crystal & space group & method & remark & result & measured \\
\hline
LaFe₂Sb₂ & I4/mmm & DFT-r2SCAN & - & site magnetic moment (max.) 2.91 Bohr magnetons; saturation magnetisation μ_0M_s 0.00 T; absolute value of the spin polarization at E_F 0.0 %; energy gain of the FM state over the most stable alternative spin configuration -17 meV per magnetic atom & - \\
EuIrPt & Imma & DFT-r2SCAN & - & site magnetic moment (max.) 6.74 Bohr magnetons; saturation magnetisation μ_0M_s 1.37 T; absolute value of the spin polarization at E_F 67 %; energy gain of the FM state over the most stable alternative spin configuration 41 meV per magnetic atom & - \\
CsMnF₄ & P4/n & r2SCAN+U & the magnetic order is undecided & site magnetic moment (max.) 3.29 Bohr magnetons; saturation magnetisation μ_0M_s 0.46 T & ordered moment = 4 μB (for Mn, 2.2 K, neutron powder diffraction) \\
IrO₂ & P4₂/mnm & r2SCANh & - & site magnetic moment (max.) 0.37 Bohr magnetons; saturation magnetisation μ_0M_s 0.30 T & - \\